| compound | space group | system | observed | theory | remark | result |
|---|---|---|---|---|---|---|
| Hf<sub>2</sub>S<sub>3</sub>Se<sub>3</sub>Zr | P3m1 | - | - | DFT-LDA | doubtful: it includes the strain energy of another functional's geometry | formation energy per atom -1.51 eV/atom |
| ordered PtSi<sub>0.5</sub>Ge<sub>1.5</sub> | Pm | - | - | DFT (PBEsol) | - | bulk elastic modulus 139 GPa |
| Al<sub>4</sub>CuIr<sub>5</sub> | P4/mmm | - | - | DFT (PBEsol) | - | formation energy per atom -0.72 eV/atom |
| GeSi4C5 | R3m | - | - | DFT (PBEsol) | - | elastic stiffness constant C<sub>13</sub> 59.96 GPa; elastic stiffness constant C<sub>33</sub> 523.1 GPa; elastic stiffness constant C<sub>44</sub> 157.1 GPa; ν<sub>VRH</sub> 0.174; empirically predicted hardness H<sub>V</sub> 26.93 GPa; longitudinal sound speed in the polycrystalline material 10.88 km/s |
| CdF<sub>6</sub>Rh | R-3 | in the HgRhF<sub>6</sub> lattice | - | r2SCAN meta-GGA | without LO-TO splitting | highest optical phonon frequency at Γ 603 cm^-1 |
| AsIn<sub>3</sub>P<sub>2</sub> | C222 | - | - | DFT (PBEsol) | doubtful: the gap is so narrow that the bands may be inverted | electron effective mass m* 0.02 mₑ |
| Cs4AuHCl2 | P2/m | - | - | MACE-MPA-0 (machine-learned potential) | - | min. optical phonon freq. at Γ (imag. as negative) 28.85 cm^-1 |
| CrV<sub>7</sub> | P-4m2 | - | - | DFT (PBEsol) | - | longitudinal sound speed in the polycrystalline material 6.054 km/s; transverse wave speed c<sub>T</sub> in a polycrystalline solid 2.044 km/s; Debye temperature from elastic constants 294.8 K |
| Co<sub>3</sub>Ga<sub>2</sub>Ge | Cmmm | - | - | r²SCAN+rVV10 | - | calculated VBM–CBM gap 0.00 eV |
| LiAlSe₂ | P3̄m1, trigonal | - | - | PET-OMAD-S (machine-learned potential) | - | isotropic shear modulus μ (Hill approximation) 32.65 GPa; VRH-averaged elastic modulus E 81.70 GPa; elastic stiffness constant C<sub>11</sub> 119.0 GPa; elastic stiffness constant C<sub>12</sub> 42.42 GPa; elastic stiffness constant C<sub>13</sub> 19.40 GPa; elastic stiffness constant C<sub>33</sub> 98.35 GPa |
| InRb<sub>2</sub>Sr | P4/mmm | - | - | r2SCAN meta-GGA | - | mass per unit volume 2.717 g/cm³; average nearest-neighbor distance ⟨d<sub>NN</sub>⟩ 3.967 angstrom; unit-cell parameter a 4.322 angstrom; lattice parameter c 12.21 angstrom; mean bond length between the Rb site and its 13 nearest neighbours 4.367 angstrom |
| LiRhSnZr | F-43m | - | - | DFT (PBEsol) | - | electron effective mass m* 2.82 mₑ |
| B1 CdS | - | (110) in-plane biaxial strain of -1% | CdS (F-43m): highest zone-centre phonon = 246 cm⁻¹ (film, 4.1 nm, 100 K, in situ resonant Raman) | r2SCAN meta-GGA | without LO-TO splitting | highest optical phonon frequency at Γ 160 cm^-1 |
| Zr3RhAl3Sn2 | P-62m | - | - | DFT (PBEsol) | - | mean atomic volume 19.0 Å³ per atom |
| Ag<sub>3</sub>AuSe<sub>2</sub> | R32 | uniaxial strain ∥ [11-20]: -1% | - | DFT (PBEsol) | - | min. optical phonon freq. at Γ (imag. as negative) 55.72 cm^-1 |
| AgAl<sub>2</sub>CuNi<sub>4</sub> | Cmmm | - | - | LAK | - | density of states within about 0.4 eV of the Fermi energy 0.396 states/eV per atom |
| F<sub>4</sub>N<sub>2</sub>Ta | P-1 | uniaxial strain ∥ [001]: +1.5% | - | rVV10 | - | min. optical phonon freq. at Γ (imag. as negative) 25.40 cm^-1 |
| As2Se3 | C2/m | +3% uniaxial strain along [100], other dimensions held | - | HSE06+D3(BJ) | - | min. optical phonon freq. at Γ (imag. as negative) 52.08 cm^-1 |
| AlSe<sub>3</sub>Sn | P-31m | - | - | r²SCAN+D3(BJ) | doubtful | hole effective mass (harmonic mean over directions) 0.742 mₑ |
| TiIr2In | P4/mmm | - | - | PET-OMat-S (machine-learned potential) | - | mean atomic volume 16.1 Å³ per atom |
| Br<sub>4</sub>Cl<sub>2</sub>HfNa<sub>2</sub> | C2/m | in the In<sub>2</sub>HfCl<sub>2</sub>Br<sub>4</sub> lattice | - | HSE06 hybrid DFT | - | calculated VBM–CBM gap 4.37 eV |
| ordered Ta<sub>1.5</sub>Nb<sub>0.5</sub>Mo | P4/mmm | - | - | SevenNet-0 (machine-learned potential) | - | elastic stiffness constant C<sub>44</sub> 26.80 GPa; ν<sub>VRH</sub> 0.433; longitudinal sound speed in the polycrystalline material 4.551 km/s; transverse wave speed c<sub>T</sub> in a polycrystalline solid 1.561 km/s; Debye temperature from elastic constants 203.9 K |
| MgS<sub>2</sub> | Pnnm | - | - | DFT (PBEsol) | - | mean atomic volume 19.1 Å³ per atom |
| BaSbSi | P-6m2 | - | - | HSE06 hybrid DFT | doubtful: it includes the strain energy of another functional's geometry | formation energy per atom -0.44 eV/atom |